alpha-cristobalite SiO2 (P41212) by DFT (PBE) → elastic constant C33 46.30 GPa, elastic constant C44 68.72 GPa, Poisson's ratio (Hill average) -0.159, longitudinal speed of sound in a polycrystal 5.641 km/s, transverse speed of sound in a polycrystal 4.254 km/s, elastic Debye temperature 548.8 K; vs experiment: C33 42.4 GPa (single crystal, Brillouin scattering), C44 67.2 GPa (Brillouin scattering), Poisson's ratio -0.169 (alpha cristobalite), Debye temperature 475 K (cristobalite, low-temperature limit); SiO2 (amorphous): longitudinal speed of sound 5968 m/s (293 K), transverse speed of sound 3.77 km/s
TiAg (No. 129), in the unit cell of TiCd by vdW-DF-C09 → density of states within about 0.2 eV of the Fermi level 0.801 states/eV per atom
Li (Im-3m) by DFT (PBE) → Poisson's ratio (Hill average) 0.359; vs experiment: Poisson's ratio 0.362
ordered Hf0.5Zr0.5VN2 (No. 123) by DFT (PBEsol) → bulk modulus 257 GPa